DFT results

KGd2Cu3S5 (#63) / PBE+U / length of lattice vector a 3.987 angstrom / lattice constant b 13.91 angstrom / cell length c 16.64 angstrom
ZrNBr, sheet, -2% biaxial strain in its plane / DFT (LDA) / energy difference ΔE with respect to the unstrained lattice 11.25 meV atom⁻¹ / average in-plane stress σ_2D (+ tensile, − compressive) -3.736 N/m
Pt3Zn3Ge2 (#6), biaxial ε_∥ = -2.4%, (001) plane / DFT (r2SCAN) (remark: doubtful: it relaxed to a cell whose proportions differ from the given one's by over 8%) / mean density of states in a window of roughly ±0.2 eV centred on E_F 0.315 states/eV per atom / energy difference ΔE with respect to the unstrained lattice 5.617 meV atom⁻¹ / avg. in-plane stress (+ = tension) -2.324 GPa
Na6O2BrI (#123) / PBE+D3(BJ) / mean atomic volume 19.3 A^3/atom
CsCl-type IrAl / DFT-PBEsol / mean atomic volume 13.4 A^3/atom
Ta10Ge5Si (#42) / DFT-PBEsol / mean density of states in a window of roughly ±0.4 eV centred on E_F 0.375 states/eV per atom
Cs2FBr (#123) / PET-MAD-S 1.6 (machine-learned potential) / mean atomic volume 40.5 A^3/atom
dipraseodymium trioxide (#164) / DFT-PBEsol / mean atomic volume 14.5 A^3/atom; vs experiment: Pr2O3 (P321): volume 15.40 Å³/atom (diffraction)
Cs4PbCl6 (R-3c) / PET-OMAD-S (machine-learned potential) / mean atomic volume 36.8 A^3/atom
RuCo3Si4 (#146), +1% strain applied along the [1-100] axis / SevenNet-0 (machine-learned potential) / energy difference ΔE with respect to the unstrained lattice 0.673 meV atom⁻¹ / uniaxial stress (tension positive) 1.860 GPa
Ta2W3 (#12) / MACE-MPA-0 (machine-learned potential) / ΔE_f -0.08 eV per atom
CaTiO2Se (P4/mmm) / DFT-PBE / effective mass of electrons 0.45 mₑ
WNbO4 (#65), biaxial ε_∥ = +4.5%, (001) plane / PET-MAD-S 1.6 (machine-learned potential) (remark: without LO-TO splitting) / highest-frequency Γ mode without LO–TO splitting 600 cm-1
hafnium titanate (#12) / DFT-PBE / min. optical phonon freq. at Γ (imag. as negative) -158.2 cm-1
vacancy-ordered double perovskite caesium hexachloromolybdate(IV) (#225) / DFT (r2SCAN) / mean density of states in a window of roughly ±0.2 eV centred on E_F 0.737 states/eV per atom / degree of spin polarisation around E_F 100 % / maximum atom-resolved spin moment 1.412 Bohr magnetons
indium mononitride / PBE+D3(BJ) / bulk modulus B_0 127 GPa; vs experiment: bulk modulus 125 GPa (wurtzite, X-ray diffraction)